Calculated properties

Calculations on FeOCl-type TiNBr with PBE+D3(BJ) yield a longest distance from N to its first shell of neighbours of 2.006 Å. With GGA-PBE, we obtain for Hf4CN3 (space group Pmmm) (+2.4% uniaxial strain along [001]) a volume of 12.0 Å³ per atom. Calculations on LiAgGeO$_3$ (space group Pmm2, no. 25) with GGA-PBE yield a lattice constant a of 3.083 Å, a lattice constant b of 10.68 Å, a lattice constant c of 5.110 Å, a density of 4.647 g/cm³, a mean distance to the nearest neighbour of 1.870 Å and a shortest distance from Ag to its first shell of neighbours of 2.237 Å. Calculations on La$_2$LuAl$_3$O$_9$ (space group Cmmm, no. 65) (at a pressure of 2.5 GPa) with GGA-PBE yield a lattice constant a of 5.312 Å, a lattice constant b of 15.90 Å, a lattice constant c of 3.750 Å, a density of 7.105 g/cm³, a mean distance to the nearest neighbour of 2.018 Å and a shortest distance from La to its first shell of neighbours of 2.618 Å. Calculations on stishovite (SiO$_2$) (uniaxially strained by +3% along [100], zero transverse strain) with r²SCAN yield a computed band gap of 5.66 eV. Experiment gives unstrained SiO2 (P42/mnm) an optical gap of 8.75 eV (single crystal, 290 K, optical absorption threshold). With SevenNet-0 (machine-learned potential), we obtain for Zn$_3$SeTe$_2$ (space group P3m1, no. 156) a lowest optical phonon at the zone centre (negative if imaginary) of 24.07 cm⁻¹. Calculations on In$_3$GaN$_4$ (space group Cm, no. 8) (biaxially strained by +1.2% in the (001) plane) with HSE yield a computed band gap of 0.83 eV. With PBE0, we obtain for MgZnO$_2$ (space group P3m1, no. 156) (-3% strain applied along the [11$\bar{2}$0] axis) a computed band gap of 4.16 eV. Experiment gives MgZnO2 (alloy, P63mc) a band gap of 4.5 eV (film). Calculations on Mg$_2$Zn$_3$O$_5$ (space group Cm, no. 8) with SevenNet-l3i5 (machine-learned potential) yield a volume of 12.3 Å³ per atom. With GGA-PBEsol, we obtain for Rb$_3$LiGe$_4$ (space group Pnma, no. 62) a formation energy of -0.25 eV per atom. Calculations on HfSnS$_2$Se$_2$ (space group P2/m, no. 10) (biaxially strained by -0.5% in the (100) plane) with RPBE yield a density of states at the Fermi level of 0.128 states/eV per atom. With r2SCAN+D3(BJ), we obtain for In$_4$P$_3$As (space group Cm, no. 8) a longitudinal speed of sound in a polycrystal of 4.733 km/s, a transverse speed of sound in a polycrystal of 2.570 km/s and an elastic Debye temperature of 288.0 K. With GGA-PBEsol, we obtain for chalcopyrite AgGaS$_2$ (space group I$\bar{4}$2d, no. 122) a formation energy of -0.52 eV per atom. In the lab, AgGaS2 (I-42d) shows a formation enthalpy of -302.8 kJ/mol, or -0.7846 eV/atom (298 K, EMF). With PET-MAD-S 1.6 (machine-learned potential), we obtain for cubic K$_2$SnCl$_6$ (biaxially strained by +2.25% in the (001) plane) an energy relative to the unstrained cell of 1.748 meV/atom and a mean in-plane stress, positive in tension of 0.436 GPa. Calculations on LiMgPtSn (space group F$\bar{4}$3m, no. 216) with MACE-MPA-0 (machine-learned potential) (remark: without LO-TO splitting) yield a highest zone-center phonon frequency of 323 cm⁻¹. Calculations on ScCu2AlO4 (space group P-3m1) with GGA-PBE yield a volume of 11.7 Å³ per atom. Calculations on Sn3SiO8 (space group Cmmm) (+3% uniaxial strain along [001], other dimensions held) with GGA-PBE (remark: without LO-TO splitting) yield a highest zone-center phonon frequency of 724 cm⁻¹. With WC, we obtain for Pb$_3$Si (space group P3m1, no. 156) a density of states within about 0.2 eV of the Fermi level of 0.405 states/eV per atom. Calculations on Fe7Ni (space group Cmmm) with MACE-MPA-0 (machine-learned potential) yield a formation energy of 0.02 eV per atom. Calculations on GaAlNP (space group P3m1) (-3% biaxial strain in the (10-10) plane, other dimensions held) with HSE (remark: doubtful: the step to a band edge, which was taken from another method's bands, may not hold here) yield a computed band gap of 0.00 eV. Calculations on Fe$_2$S$_3$ (space group R$\bar{3}$c, no. 167) with r²SCAN (remark: doubtful) yield a density of states within about 0.2 eV of the Fermi level of 0.245 states/eV per atom. With PET-OMAD-S (machine-learned potential), we obtain for rock-salt YTe (remark: without LO-TO splitting) a highest zone-center phonon frequency of 181 cm⁻¹. Calculations on BaSrTi$_2$Se$_6$ (space group P4/mmm, no. 123) with GGA-PBE yield a volume of 25.8 Å³ per atom. With PET-OMAD-S (machine-learned potential), we obtain for Al2GaN3 (space group Cm) a volume of 10.8 Å³ per atom.